We ran PBE+U on BaHo2Ni2O7 (No. 12) (remark: 4f levels left out) and found that its calculated E_CBM − E_VBM over the mesh k-points only (may exceed the true Eg, taken as 0 if below 0.1 eV) is 0.00 eV.
When ScVNO (P4/mmm) is calculated with r²SCAN, the formation energy is -2.31 eV per atom.
We ran GGA-PBEsol on BaMgCu2P2 (No. 164) and found that its D(E) averaged from about 0.2 eV below to about 0.2 eV above EF is 0.105 states/eV per atom.
We ran SCAN on TiVCrN3 (No. 156) and found that its magnetic moment per atom is 0.66 μB/atom.
We ran HSE on CoNiGa2 (P4/mmm) (P4/mmm order with 33% unlike pairs) and found that its calculated bandgap energy is 0.00 eV.
When WV2S2Se4 (No. 156) (shear strain of +3% between the [11-20] and [1-100] directions) is calculated with r²SCAN+D3(BJ), the maximum local spin moment is 1.089 μB, the strain energy is 3.445 meV atom⁻¹ and the σ_shear is 1.835 GPa.
When CaMn3SiGe3O12 (R-3) (on the lattice of CaCu3SiGe3O12) is calculated with r²SCAN, the magnetic moment per atom is 0.75 μB/atom.
When ordered ZrSe0.5S0.5 (No. 15) is calculated with r²SCAN, the D(E) averaged from about 0.4 eV below to about 0.4 eV above EF is 0.574 states/eV per atom.
We ran GW (G0W0@r²SCAN) on Na2MnSiSe4 (P-4) and found that its calculated minimum vertical band gap is 3.167 eV.
When Ni2Au3CuSn6 (No. 162) (biaxially strained by +0.5% in the (0001) plane) is calculated with MACE-MPA-0 (machine-learned potential), the strain energy is 0.461 meV atom⁻¹ and the direction-averaged in-plane stress σip (positive for tension) is 0.710 GPa.
When Ba2Mn2Rh2As3P (No. 5) (at 4.5 GPa) is calculated with PBEsol+DMFT, the highest long-lived on-site d-electron moment in the paramagnetic (PM) phase is 1.092 μB, the maximum instantaneous local moment of a d shell is 2.297 μB and the quasiparticle mass enhancement is 1.919.
When La2In2SeS5 (No. 8) is calculated with optB88-vdW (remark: doubtful: it includes the strain energy of another functional's geometry), the formation energy is -1.42 eV per atom.
When ZrTiSnS6 (No. 146) is calculated with rev-vdW-DF2, the calculated minimum vertical band gap is 0.650 eV.
When tin(IV) bromide (SnBr4) (No. 15) (at 8 GPa) is calculated with PET-OMat-S+D3(BJ) (machine-learned potential), the V/N is 25.7 A^3/atom. Measurements on SnBr4 (P21/c) at ambient pressure find a volume of 38.96 Å³/atom (diffraction).
We ran r²SCAN on Nb3In (Pm-3n) (-2% biaxial strain in the (001) plane) and found that its crystallographic density Dx is 8.905 g/cc, its average distance from each atom to its closest neighbor is 2.665 Å, its shortest In–neighbor distance in the first coordination shell is 2.928 Å, its maximum first-shell bond length around indium is 2.989 Å and its strain component in the direction normal to (001) is 2.224 %.
We ran LDA on Ba2NiCuAs2 (P-6m2) and found that its V/N is 22.8 A^3/atom.
When LaB4C4 (No. 187) is calculated with N12, the formation energy is -0.13 eV per atom.
We ran N12 on 8H-ZnS (P63mc) (+2.4% biaxial strain in the (11-20) plane) and found that its mh* (harmonic average over directions) is 0.476 m_0. As measured, unstrained ZnS (phase not stated) has a hole mass of 0.58 m_e (300 K, zincblende and wurtzite not distinguished).
When NbRu5CoAl5 (No. 119) (at 6 GPa) is calculated with GGA-PBEsol, the D(E) averaged from about 0.4 eV below to about 0.4 eV above EF is 0.568 states/eV per atom.
When La4BiS7 (No. 115) (at 4 GPa) is calculated with GGA-PBEsol, the calculated bandgap energy is 0.00 eV.
When Ga4AlBAs6 (No. 156) (biaxially strained by -2% in the (11-20) plane) is calculated with vdW-DF2, the V/N is 23.3 A^3/atom.
We ran SCAN+rVV10 on Ca4CuO5 (No. 87) and found that its maximum local spin moment is 0.660 μB.
When Zr4VMo5Ir2 (No. 38) (shear strain of +1.2% between the [100] and [001] directions) is calculated with r²SCAN, the calculated bandgap energy is 0.00 eV.
We ran HSE on C10H24N2NiO6 (No. 5) (at 4 GPa) and found that its calculated bandgap energy is 5.45 eV.
We ran MACE-MPA-0 (machine-learned potential) on Cd4ZnO5 (I4) and found that its V/N is 12.9 A^3/atom.
We ran BEEF-vdW on Na5PO4Te (No. 129) (remark: without LO-TO splitting) and found that its highest phonon wavenumber at q = 0 (without LO–TO splitting) is 994 cm-1.
We ran r²SCAN on HgIn4P4S (No. 160) and found that its mh* (harmonic average over directions) is 0.175 m_0.
We ran PET-MAD-S 1.6 (machine-learned potential) on YAg2Al2 (I4/mmm) and found that its C44 is 45.35 GPa and its ν (Hill average) is 0.386.
When TiSnVS6 (No. 163) is calculated with r²SCAN+rVV10, the magnetic moment per atom is 0.11 μB/atom.
We ran GGA-PBEsol on B2 VRu (No. 221) (starting prototype: CsCl) and found that its C44 is 108.0 GPa, its ν (Hill average) is 0.360, its longitudinal sound velocity vl (polycrystalline) is 6.360 km s⁻¹, its vt (polycrystal) is 2.970 km s⁻¹ and its elastic-constant Debye temperature TD is 422.2 K.
When Pb2HfNbO6 (P4/mmm) is calculated with MACE-MPA-0 (machine-learned potential), the minimum optical phonon frequency ω_min at the Γ point (imaginary modes negative) is -84.53 cm-1.
When lead zirconate (PbZrO3) (No. 167) is calculated with HSE, the calculated bandgap energy is 3.83 eV.